Calculated properties

We ran LAK on orthorhombic AgGaSSe (I2_12_12_1, #24) and found that its mean electron effective mass is 0.17 electron masses.

We ran PBEsol on rhombohedral CsLaTe2 (R-3m, #166) and found that its mean electron effective mass is 0.50 electron masses.

We ran r²SCAN on InGa2BN4 (P3m1) (at 12 GPa) and found that its hole mass (harmonic mean over directions) is 0.586 m_e.

Measurements on NiO (Fm-3m) find a = 4.177 Å (fcc). When NiO (Fm-3m) is calculated with PBE (remark: not the ground state; doubtful), the lattice constant a is 4.213 Å and the mean distance to the nearest neighbour is 2.106 Å.

When a sheet of HfO2 is calculated with PBE, the calculated band gap is 4.82 eV.

As measured, Co2FeSi (Fm-3m) has an ordered moment of 2.6 μB (L2_1 full Heusler, for Fe, 300 K, XMCD at L2). We ran PW91 on Heusler Co2FeSi and found that its mean Fermi velocity is 2.711 10⁵ m/s and its largest spin moment on one atom is 2.764 μB.

In the lab, Si0.8C0.2 (alloy, amorphous) shows a band gap of 2.0 eV (film, plasma-deposited from SiH4 and C2H4). We ran PBE on monoclinic CSi4 (C2/m, #12) and found that its calculated band gap is 0.00 eV.

We ran PBEsol on monoclinic CdP4 (P2_1/c, #14) and found that its elastic Debye temperature is 337.4 K.

In experiments on unstrained B2Cu2O6Sr (tetragonal, I-42m), the density is 4.1 g/cm³. In experiments on unstrained B2Cu2O6Sr (I4/mcm), a = 9.001, c = 6.655 Å (diffraction). When tetragonal B2Cu2O6Sr (I4/mcm, #140) (ε_biax = +2% in the (100) plane) is calculated with PBE (remark: not the ground state), the lattice constant c is 7.015 Å, the density is 3.758 g/cm³, the mean distance to the nearest neighbour is 1.602 Å, the shortest distance from Cu to its first shell of neighbours is 1.933 Å and the longest distance from Cu to its first shell of neighbours is 1.996 Å.

In the lab, unstrained AlAsO4 (P3121) shows a volume of 13.63 Å³/atom (293 K, diffraction). We ran PBEsol on AlAsO4 (I-4) (-2% uniaxial strain along [001]) and found that its volume is 16.5 Å³ per atom.

We ran WC on hexagonal C2SiW (P6_3mc, #186) (ε_biax = +3% in the (0001) plane) and found that its density of states within about 0.2 eV of the Fermi level is 0.487 states/eV per atom.

We ran PBE on hexagonal B6Mg2W (P6/mmm, #191) (ε_biax = -1% in the (0001) plane) and found that its density of states within about 0.2 eV of the Fermi level is 0.242 states/eV per atom.

We ran SevenNet-0+D3(BJ) (machine-learned potential) on tetragonal HfO6Pb2Ti (P4/mmm, #123) and found that its lowest optical phonon at the zone centre (negative if imaginary) is -196.6 cm⁻¹.

We ran r²SCAN on BeTeO4 (I-4) (+1.8% shear strain between [100] and [001]) (remark: without LO-TO splitting) and found that its highest zone-center phonon frequency is 845 cm⁻¹.

When LuMn6Sn6 (P6/mmm) is measured, the ordered moment is 2.15 μB (for Mn, 2 K, neutron diffraction). We ran PBEsol on kagome LuMn6Sn6 (↑↓↑↓ spin stacking of (10-11) planes) and found that its density of states within about 0.4 eV of the Fermi level is 0.883 states/eV per atom and its largest spin moment on one atom is 2.968 μB.

When orthorhombic BaF4Mn (Cmc2_1, #36) (↑↓↑↓ spin stacking of (001) planes) is calculated with r²SCAN, the net magnetic moment is 0.00 μB per atom.

We ran LAK on rhombohedral ordered Sn0.5Ge0.25Si0.25 (R3m, #160) and found that its density of states within about 0.2 eV of the Fermi level is 0.134 states/eV per atom.

When orthorhombic ordered Hf0.5Ti0.5Se2 (Cmmm, #65) is calculated with WC, the density of states within about 0.2 eV of the Fermi level is 0.149 states/eV per atom.

We ran vdW-DF-cx on Zn2NBr (P3m1) (on the lattice of Zn2NI) and found that its lowest optical phonon at the zone centre (negative if imaginary) is 70.19 cm⁻¹.

We ran optB88-vdW on monoclinic Al5Mg3 (P2/m, #10) (remark: doubtful) and found that its density of states within about 0.2 eV of the Fermi level is 0.383 states/eV per atom.

We ran rev-vdW-DF2 on a sheet of GeS4Sb2 (using the GeSb2Se4 cell parameters) (remark: doubtful) and found that its work function is 5.42 eV.

In the lab, Sn (Fd-3m) shows a Debye temperature of 210 K (gray, calorimetric, low-temperature limit). In the lab, Sn (I41/amd) shows a Vickers hardness of 5 kgf/mm², a longitudinal speed of sound of 3380 m/s (293 K) and a transverse speed of sound of 1.67 km/s (polycrystal, 295 K). We ran PET-OMAD-S (machine-learned potential) on α-Sn and found that its Vickers hardness (empirical estimate) is 2.787 GPa, its longitudinal speed of sound in a polycrystal is 3.424 km/s, its transverse speed of sound in a polycrystal is 1.805 km/s and its elastic Debye temperature is 184.0 K.

We ran revPBE on cubic AgAu2Pt (F-43m, #216) (using the AgAu2In cell parameters) and found that its density of states within about 0.2 eV of the Fermi level is 0.343 states/eV per atom and its mean Fermi velocity is 8.546 10⁵ m/s.

When monoclinic ordered WS1.25Se0.75 (Pm, #6) (ordered Pm structure with 35% unlike-atom pairs) is calculated with PBE+D3(BJ), the volume is 18.3 Å³ per atom.